Computed values

Cd3ZnTeSSe2 (space group Pm), 3 + 3 superlattice / PET-OMAD-S+D3(BJ) (machine-learned potential) (remark: doubtful: the cells may differ in a second way, such as a distortion that only some of them made, so their differences needn't come from the stated change) / formation enthalpy: -0.48 eV per atom
ZrTaCN (space group P4/mmm) / MACE-MPA-0 (machine-learned potential) / volume: 11.6 Å³/atom
MgI2, two-dimensional (2D) nanosheet, two layers, parallel, I over a deeper I / HSE06 / E_vac − E_VBM: 7.01 eV
alpha-Ta / EAM (force field) / volume: 18.0 Å³/atom; vs expt.: volume = 18.06 Å³/atom (diffraction)